compound  symmetry  case  theory  remark  result  measured
CuPt4  #87  -  DFT-PBEsol  -  density of states within about 0.2 eV of the Fermi energy 1.264 states/eV per atom; polycrystalline shear modulus in the Voigt-Reuss-Hill approximation 71.42 GPa; VRH Young's modulus 196.5 GPa; C11 337.7 GPa; C12 216.8 GPa; C13 237.2 GPa  -
Ca2Sr5  #12  point defect Ba_Ca, substituted fraction x = 1/8  DFT (r2SCAN)  -  substitution energy 0.04 eV  -
Bi2TmO4Cl  #123  -  TM  -  density of states within about 0.4 eV of the Fermi energy 0.390 states/eV per atom; spin polarization near the Fermi level -99.90 %; highest spin moment of any atom 1.860 Bohr magnetons  -
Zn2Ge3O8  -  (100) thin film, thickness: approx. 10 Å, indexing: ordered cell  DFT (r2SCAN)  -  IP 6.73 eV  -
NbHfN2  #57  -  DFT-PBEsol  without LO-TO splitting  maximum zone-center phonon frequency (no LO-TO splitting) 661 1/cm  -
SrMg5Se5S  Cm  -  DFT-PBEsol  -  calculated E_gap 2.17 eV  -
Pd3Pt4Ir (100)  #139  film thickness 7.8 Å  PET-OMat-S (machine-learned potential)  doubtful: the cells may differ in a second way, such as a distortion that only some of them made, so their differences needn't come from the stated change  E_surf 1.87 J m-2  -
Ru2SrP2  #139  -  DFT (r2SCAN)  -  lattice constant a 4.032 angstrom; unit-cell edge length c 11.32 angstrom  a = 4.033, c = 11.135 Å (diffraction)